With r²SCAN, we obtain for TaPt (Pmma) a volume of 16 Å³ per atom. With GGA-PBEsol, we obtain for tetragonal SnS2 (I-42d) a volume of 27 Å³ per atom. Calculations on rhombohedral ZnCdBe2Se4 (R3m) with r²SCAN yield a volume of 21 Å³ per atom. Calculations on orthorhombic ZnBaGe (Cmcm) with HSE yield a volume of 28 Å³ per atom. In experiments on ZnBaGe (P63/mmc), the volume is 27.68 Å³/atom (diffraction). With PET-MAD-S 1.6 (machine-learned potential), we obtain for TlCdRhI6 (P312) a volume of 40 Å³ per atom. Calculations on A15 AlMo3 (Pm-3n) with MACE-MPA-0 (machine-learned potential) yield a volume of 15 Å³ per atom. With mBEEF, we obtain for rhombohedral Mg3CdO4 (R-3m) a volume of 10 Å³ per atom. Calculations on tetragonal InSc6N7 (I4/mmm) with r2SCAN+SOC yield a volume of 12 Å³ per atom.